Simulation summary

Within r2SCAN, SrCuAs (space group P63/mmc) is found to have a volume of 22.4 Å³/atom. Within LDA, B2 TiPd (space group Pm-3m) (at 5 GPa) is found to have a volume of 14.5 Å³/atom. In experiments on TiPd (Pm-3m) at ambient pressure, the volume is 16.08 Å³/atom (diffraction). trigonal TaNi2P2 (space group P-3m1, no. 164) was studied in optPBE-vdW, where its volume equals 13.9 Å³/atom. Within PET-OMat-S (machine-learned potential), hexagonal La2PdSb2 (space group P63/mmc, no. 194) (pressure: 1.5 GPa) is found to have a volume of 28.8 Å³/atom.